Computed values

At the optB86b-vdW level, dimanganese phosphide (Mn2P) (space group #140) (shear strain of +1.2% between the [001] and [110] directions) shows a theoretical band gap E_g of 0.0 eV. Measurements on unstrained Mn2P (P-62m) find a band gap of 0 eV (a metal, no gap). According to HSE06 hybrid DFT, ordered Sn0.25Ge0.75Se0.75Te0.25 (space group #6) (ε_biax = -0.8% in the (001) plane) has a theoretical band gap E_g of 0.9 eV. At the r²SCAN+rVV10 level, CaIn2Te4 (space group #82) shows a theoretical band gap E_g of 1.4 eV. According to DFT-LDA, Cu2CdSnSTe3 (space group #8) (at 2 GPa) has a theoretical band gap E_g of 0.0 eV.